DFT results

Within PBEsol, 2H-aluminum nitride (+2.4% (0001) biaxial strain) is found to have a lowest optical phonon at the zone centre (negative if imaginary) of 242.6 cm⁻¹, a mean lattice thermal conductivity at 300 K of 236.2 W/(m K), a lattice thermal conductivity across the c axis at 300 K of 238.4 W/(m K), a lattice thermal conductivity along the c axis at 300 K of 231.8 W/(m K) and a mean lattice thermal conductivity at 300 K with a single isotope of each element of 236.4 W/(m K). In the lab, unstrained AlN (2H, P63mc) shows a thermal conductivity of 2.85 W/(cm K). In the lab, unstrained AlN (wurtzite, P63mc) shows a thermal conductivity of 2.85 W/(cm K) (300 K, highest measured value).
Within r2SCAN, cubic intermetallic TiNi2Pt (Fm-3m) is found to have a lowest optical phonon at the zone centre (negative if imaginary) of 141.1 cm⁻¹.
GaAlN2 (P4/mmm) (-3% uniaxial strain along [001]) was studied in r2SCAN, where its lowest optical phonon at the zone centre (negative if imaginary) equals 218.6 cm⁻¹.
trigonal ordered Mg0.5Zn0.5O (P3m1) (ε_[0001] = +3%, uniaxial) was studied in PBEsol, where its lowest optical phonon at the zone centre (negative if imaginary) equals 126.8 cm⁻¹, its mean lattice thermal conductivity at 300 K equals 41.73 W/(m K), its lattice thermal conductivity across the c axis at 300 K equals 46.96 W/(m K), its lattice thermal conductivity along the c axis at 300 K equals 31.27 W/(m K) and its mean lattice thermal conductivity at 300 K with a single isotope of each element equals 45.25 W/(m K).
Within PBEsol, rock-salt HfN (Fm-3m) (+2% uniaxial strain along [001]) is found to have a lowest optical phonon at the zone centre (negative if imaginary) of 447.1 cm⁻¹, a resistivity from phonons at 300 K (in the basal plane) of 11.25 μΩ cm, a resistivity from phonons at 300 K (along c) of 14.32 μΩ cm, an electron-phonon coupling constant λ of 0.766 and an electrons' mean free path at 300 K of 5.606 nm. When unstrained HfN (Fm-3m) is measured, the resistivity is 33 μΩ cm (295 K, handbook value). When unstrained HfN (rock-salt, Fm-3m) is measured, the resistivity is 33 μΩ cm (bulk, approximate).
cubic perovskite cesium calcium fluoride was studied in PBEsol, where its lowest optical phonon at the zone centre (negative if imaginary) equals 87.43 cm⁻¹, its mean lattice thermal conductivity at 300 K equals 2.538 W/(m K) and its mean lattice thermal conductivity at 300 K with a single isotope of each element equals 2.550 W/(m K).
Within PBEsol, orthorhombic ordered Ta0.75Nb0.25C (Cmmm) is found to have a lowest optical phonon at the zone centre (negative if imaginary) of 90.86 cm⁻¹, an electron-phonon coupling constant λ of 0.768 and an electrons' mean free path at 300 K of 4.473 nm.
Within LDA, rhombohedral As2CCa (R-3m) is found to have a lowest optical phonon at the zone centre (negative if imaginary) of 95.45 cm⁻¹.
CuNi2Si (Fm-3m) was studied in PBEsol, where its lowest optical phonon at the zone centre (negative if imaginary) equals 197.0 cm⁻¹.